Within r²SCAN, ordered In₀.₅Ga₀.₅As₀.₅Sb₀.₅ (P4/mmm, No. 123) (pressure: 1 GPa) is found to have a N(E) within ~0.2 eV of EF of 0.534 states/eV per atom and a Fermi velocity averaged over the Fermi surface of 8.291 10⁵ m/s. TiTaMo₅ (Fmm2, No. 42) was studied in rev-vdW-DF2, where its N(E) within ~0.2 eV of EF equals 0.801 states/eV per atom. Ag₉Li (P4/m, No. 83) (using the Ag₉Cu cell parameters) was studied in r²SCAN, where its N(E) within ~0.2 eV of EF equals 0.263 states/eV per atom. TaW8 (I4/mmm) was studied in LDA, where its N(E) within ~0.2 eV of EF equals 0.422 states/eV per atom. FePd₆Ir (P4/mmm, No. 123) was studied in GGA-PBEsol (remark: doubtful), where its N(E) within ~0.2 eV of EF equals 1.282 states/eV per atom, its spin polarization near the Fermi level equals -4.52 % and its maximum site-projected spin moment equals 3.307 μ_B. Hf₂FeIn (P4/mmm, No. 123) was studied in HSE12, where its N(E) within ~0.2 eV of EF equals 0.295 states/eV per atom, its spin polarization near the Fermi level equals 24.67 % and its maximum site-projected spin moment equals 2.138 μ_B. Within HSE06, Pd₅Ni (C2/m, No. 12) (using the Pd₅Au cell parameters) is found to have a N(E) within ~0.2 eV of EF of 0.575 states/eV per atom, a spin polarization near the Fermi level of -60.62 % and a maximum site-projected spin moment of 1.614 μ_B. YNi₂In (P6₃/mmc, No. 194) was studied in HSE06, where its N(E) within ~0.2 eV of EF equals 0.479 states/eV per atom. Within PBEsol+SOC, UAu₂Si₂ (P4/nmm, No. 129) (remark: not the ground state) is found to have a N(E) within ~0.2 eV of EF of 1.477 states/eV per atom, a maximum site-projected spin moment of 1.974 μ_B and a largest orbital moment magnitude on any atom of 3.007 μ_B. When UAu2Si2 (I4/mmm) is measured, the ordered moment is 0.9 μB (for U, give or take 0.1, in an up-up-down pattern of equal moments, at 2 K, by neutron diffraction and magnetisation, on a single crystal). Zr₄SiN₅ (R3̄m, No. 166) (pressure: 2 GPa) was studied in LDA, where its N(E) within ~0.2 eV of EF equals 0.345 states/eV per atom. CrPt₄CoP (P4/mmm, No. 123) was studied in LDA (VWN), where its N(E) within ~0.2 eV of EF equals 1.141 states/eV per atom, its spin polarization near the Fermi level equals 85.63 % and its maximum site-projected spin moment equals 2.371 μ_B. Ta₄Ru₅ (I4/mmm, No. 139) was studied in optB86b-vdW, where its N(E) within ~0.2 eV of EF equals 0.818 states/eV per atom. Within GGA-PBEsol, Ga₄AlN₂As₃ (R3m, No. 160) (under uniaxial strain of -1% in the [11̄00] direction) is found to have a N(E) within ~0.2 eV of EF of 0.071 states/eV per atom, a strain-induced change in total energy of 0.553 meV per atom and a uniaxial stress σ (positive in tension) of -1.027 GPa. Within r²SCAN, Nb₂Hf₂C₃ (R3m, No. 160) is found to have a N(E) within ~0.2 eV of EF of 0.366 states/eV per atom. CaRuPb₂O₆ (R3̄, No. 148) (under uniaxial strain of +4.5% in the [11̄00] direction) was studied in LDA, where its N(E) within ~0.2 eV of EF equals 0.518 states/eV per atom, its spin polarization near the Fermi level equals 16.07 % and its maximum site-projected spin moment equals 0.643 μ_B. Within r2SCAN+rVV10, CaCo₂Ge₂ (I4/mmm, No. 139) is found to have a N(E) within ~0.2 eV of EF of 0.364 states/eV per atom. Sr₃Al₂In₄ (C2/m, No. 12) was studied in r²SCAN, where its N(E) within ~0.2 eV of EF equals 0.354 states/eV per atom, its arithmetic mean of the Voigt and Reuss shear moduli equals 27.11 GPa, its E_VRH equals 66.14 GPa, its ν (Hill average) equals 0.220, its polycrystalline longitudinal elastic wave velocity vl equals 3.920 km/s and its transverse sound velocity vt of the polycrystalline aggregate equals 2.349 km/s. Within GGA-PBEsol, ordered GaAs₀.₅Sb₀.₅ (R3m, No. 160) (ε_biax = +2% in the (101̄0) plane) is found to have a N(E) within ~0.2 eV of EF of 0.037 states/eV per atom, a strain-induced change in total energy of 6.988 meV per atom and an average of the two in-plane principal stresses (tension taken as positive) of 2.247 GPa. HfTiMoPd (P4mm, No. 99) (ε_biax = +2.4% in the (001) plane) was studied in LDA+SOC, where its N(E) within ~0.2 eV of EF equals 0.720 states/eV per atom and its Fermi velocity averaged over the Fermi surface equals 3.438 10⁵ m/s. CrB-type tantalum monoboride was studied in HSE06, where its N(E) within ~0.2 eV of EF equals 0.182 states/eV per atom and its Fermi velocity averaged over the Fermi surface equals 7.579 10⁵ m/s. Ni₃AgSn₂Sb (Cm, No. 8) (ε_biax = +1.5% in the (100) plane) was studied in GGA-PBEsol, where its N(E) within ~0.2 eV of EF equals 0.463 states/eV per atom, its strain-induced change in total energy equals 3.579 meV per atom and its average of the two in-plane principal stresses (tension taken as positive) equals 2.213 GPa. Within r²SCAN, Zr3TiC2Sn2 (P3m1) (+3.6% uniaxial strain along [11-20]) is found to have a N(E) within ~0.2 eV of EF of 0.410 states/eV per atom, a strain-induced change in total energy of 13.12 meV per atom and a uniaxial stress σ (positive in tension) of 6.768 GPa. MoNi5Al4 (P4/mmm) (+1% biaxial strain in the (001) plane) was studied in LDA, where its N(E) within ~0.2 eV of EF equals 0.615 states/eV per atom. SrIr₂Si₂ (I4/mmm, No. 139) (under uniaxial strain of +3% in the [100] direction) was studied in r2SCAN+rVV10, where its N(E) within ~0.2 eV of EF equals 0.246 states/eV per atom.